Computed values

With r2SCAN, we obtain for Au1 Pd2 Si4 (R$\bar{3}$m, no. 166) an average DOS within approximately ±0.4 eV of the Fermi level of 0.289 states/eV per atom. Calculations on gold substituting for palladium (site 2 of 2) in Al1 Pd2 (Pnma, no. 62) (1-in-16 replacement) with HSE06 yield an average DOS within approximately ±0.4 eV of the Fermi level of 0.277 states/eV per atom. With r2SCAN, we obtain for tungsten substituting for manganese in Cr1 Mn1 Ti1 V1 (P4mm, no. 99) (1-in-8 replacement) a unit-cell edge length a of 2.934 Å, a cell length c of 5.949 Å, an avg. dopant–NN distance (14 neighbors) of 2.755 Å and a lattice volume change on a per-atom basis of 1.591 %. Calculations on Nb2 Sn1 Ti1 (F$\bar{4}$3m, no. 216) with PBEsol yield a polycrystalline longitudinal sound velocity of 4.961 km/s, an aggregate shear-wave velocity V$_S$ of 1.939 km/s and a Debye temperature from elastic constants of 250.9 K. With RS-DDH, we obtain for a neutral Se vacancy (site 3 of 3) in In4Ga2Te3Se3 (P3m1) (36-atom cell) a calculated max. energy gap near E$_F$ of 0.725 eV and a calculated E$_{LUMO}$ − E$_{HOMO}$ of 0.725 eV. Calculations on the (010) surface of Sr2CaGa2Ge2 (Immm) (6.9 Å film) with r2SCAN+SOC (remark: doubtful: it includes the strain energy of another functional's geometry) yield a surface energy of 0.97 J m⁻². Calculations on a (10-10) film of Cr2 W1 (thickness t ≈ 8 Å) with HISS yield a calculated E$_{gap}$ of 0.00 eV. With SOGGA, we obtain for Al1 Mn2 Si1 (I4/mmm, no. 139) a magnetization M of 1.06 Bohr magnetons per atom. With r2SCAN, we obtain for ordered Hf$_{0.5}$Ti$_{2.5}$N$_2$ (P$\bar{1}$, no. 2) a unit-cell edge length a of 3.057 Å, a b-axis length of 6.127 Å and a cell length c of 6.685 Å. With r2SCAN+SOC, we obtain for a (110) slab of Ga5 La4 Y1 (P4/mmm, no. 123) (thickness t = 7.8 Å) a calculated E$_{gap}$ of 0.00 eV. Calculations on a neutral Ag vacancy (14-fold site) in Mg4Ag3Ge (R-3m) (32-atom cell) with HSE06 yield an average DOS within approximately ±0.4 eV of the Fermi level of 0.244 states/eV per atom. Calculations on Ca2 Ga1 Sr1 (P4/mmm, no. 123) with PBEsol yield a second-order elastic constant C$_{13}$ of 16.07 GPa, a second-order elastic constant C$_{33}$ of 33.53 GPa, a second-order elastic constant C$_{44}$ of 14.86 GPa, a ν$_H$ of 0.243, a polycrystalline longitudinal sound velocity of 3.780 km/s and an aggregate shear-wave velocity V$_S$ of 2.201 km/s. With PBEsol, we obtain for the neutral yttrium self-interstitial in La1 P1 S1 Y1 (R3m, no. 160) (52 atoms per supercell, pure elements as reference) a defect formation enthalpy ΔH$_f$ of 4.48 eV. With optB86b-vdW, we obtain for a (11$\bar{2}$0) slab of Ag3 Te1 (P6$_3$/mmc, no. 194) (thickness t = 9.2 Å) an average DOS within approximately ±0.2 eV of the Fermi level of 0.277 states/eV per atom. Calculations on the (001) surface of V (Pm-3n) (11.2 Å film) with r2SCAN+D3(BJ)-ATM yield an E$_{vac}$ − E$_F$ of 4.31 eV. As measured, V (bcc, Im-3m) has a work function of 4.3 eV (photoelectric emission). With PBEsol+DMFT, we obtain for Ba1 O8 Ru2 (C2/m, no. 12) a calculated E$_{gap}$ of 0.00 eV. Calculations on Nb3 Se1 Te1 (Fmm2, no. 42) with rev-vdW-DF2 (remark: doubtful: the average over energy may be far from the value at the Fermi level itself, and can even change the other way) yield an average DOS within approximately ±0.4 eV of the Fermi level of 0.559 states/eV per atom. Calculations on CuTiGe (I4/mmm) with PBEsol (remark: without LO-TO splitting) yield a highest-frequency Γ mode without LO–TO splitting of 295 1/cm. Calculations on a (100) slab of Au2 S4 Sn1 Sr1 (I222, no. 23) (thickness t = 12.9 Å) with vdW-DF2 yield an ionisation energy of 5.98 eV. With PET-OMat-S (machine-learned potential), we obtain for a (010) slab of Ge1 N2 Sr6 (C2/m, no. 12) (thickness t = 10.5 Å) a surface energy of 0.27 J m⁻². Calculations on I substituting for Se in Cs2AgNbSe4 (C2/c) (1 in 16) with HSE06 yield a unit-cell edge length a of 6.245 Å, a b-axis length of 14.95 Å, a cell length c of 25.92 Å, an avg. dopant–NN distance (2 neighbors) of 3.007 Å and a lattice volume change on a per-atom basis of 2.102 %. Calculations on Hf1 N1 (P$\bar{6}$2m, no. 189) with PBEsol yield a mean atomic volume of 12.5 Å^3/atom. Measurements on Hf1 N1 (Fm-3m) find a volume of 11.53 Å³/atom (diffraction). With PBEsol, we obtain for SrMn2Ge2 (Fmmm) (remark: doubtful: it relaxed to a cell whose proportions differ from the given one's by over 8%) a polycrystalline longitudinal sound velocity of 4.819 km/s, an aggregate shear-wave velocity V$_S$ of 2.917 km/s and a Debye temperature from elastic constants of 365.8 K. Experimentally, SrMn2Ge2 (I4/mmm) has a Debye temperature of 346 K (polycrystal, calorimetric, linear Cp/T vs T^2 fit below 4 K). With LDA, we obtain for In2GaAl2As5 (Imm2) a CBM effective mass of 0.04 m₀. Calculations on the neutral oxygen interstitial in Ga5 Ru1 Sc1 (P4/mmm, no. 123) (28-site supercell) with r2SCAN yield a maximum atomic displacement in the host lattice of 0.287 Å. Calculations on lithium substituting for silver (site 3 of 5) in Ag5 Pd1 Sn2 (P3m1, no. 156) (5% Li doping) with r2SCAN-L (remark: doubtful: differences from other cells or methods may come from unequal k-meshes, smearings or other settings) yield an average DOS within approximately ±0.4 eV of the Fermi level of 0.339 states/eV per atom. Calculations on neutral antisite iridium on the copper sublattice in Cu1 Ir7 (Fm$\bar{3}$m, no. 225) (Ir-rich limit, 32-atom supercell) with r2SCAN+SOC yield a defect formation enthalpy ΔH$_f$ of -0.21 eV. With HISS, we obtain for a neutral silicon vacancy (next to 4 Si, 2 Ti and 2 V) in Si8 Ti2 V1 Zr1 (Amm2, no. 38) (36-site supercell) an average DOS within approximately ±0.4 eV of the Fermi level of 0.195 states/eV per atom. With r2SCAN, we obtain for the neutral tungsten self-interstitial in Ca1 O4 W1 (C2/c, no. 15) (24 atoms per supercell, pure elements as reference) (remark: doubtful) a defect formation enthalpy ΔH$_f$ of 4.41 eV. With PBEsol, we obtain for silver substituting for silicon in Ru2 Si1 (Pnma, no. 62) (1-in-8 replacement) a substitution energy E$_{sub}$ of 4.11 eV. Calculations on cadmium substituting for silver (10-fold site) in Ag9 La1 Zn3 (P$\bar{1}$, no. 2) (1-in-18 replacement) with r2SCAN yield a substitution energy E$_{sub}$ of -0.04 eV. With r2SCAN+SOC, we obtain for a (110) slab of Cu1 Sc1 Zr4 (P4/mmm, no. 123) (thickness t = 6.7 Å) an E$_{vac}$ − E$_F$ of 3.52 eV.